DFT results

- NaGaCr₂O₈ [C2/m]: AK13 calculated direct band gap 2.679 eV
- Cs2Na2ZrSe4 [C222]: optB88-vdW calculated direct band gap 2.469 eV
- CaMg₂As₂O₈ [R-3]: HSE calculated direct band gap 5.509 eV
- Mg₃HgZnS₅ [R3m], in the unit cell of Cd₃HgZnS₅: HSE calculated direct band gap 2.057 eV
- Cs₃MoO₃H₃ [R3], +1% axial strain in the [1-100] direction: WC calculated direct band gap 2.846 eV
- YSeF [P6₃/mmc]: EV93 calculated direct band gap 2.913 eV
- wurtzite ZnTe: HSE calculated direct band gap 2.177 eV, orientationally averaged effective hole mass (harmonic average) 0.289 m_0; vs lab value: ZnTe (F-43m): hole mass 0.68 m_e; ZnTe (P63mc): band gap 2.3 eV (nanostructure, micro-photoluminescence of single nanowires at room temperature)
- C₂H₆Mg [P2₁/c], in the unit cell of C₂H₆Zn: HSE06+D3(BJ) calculated direct band gap 3.841 eV, orientationally averaged effective hole mass (harmonic average) 1.855 m_0
- La₂Te₂S [R-3m], (0001) in-plane biaxial strain of -3%: TASK calculated direct band gap 1.822 eV
- C2H7ClN4O5 [P21/c], at 6 GPa: revTPSS calculated direct band gap 5.070 eV
- C6H5I2N [P212121], -1% biaxial strain in the (010) plane: r²SCAN+D3(BJ) calculated direct band gap 3.029 eV
- CuCdHgGaSe₄ [I-4]: evGW0@r²SCAN calculated direct band gap 0.448 eV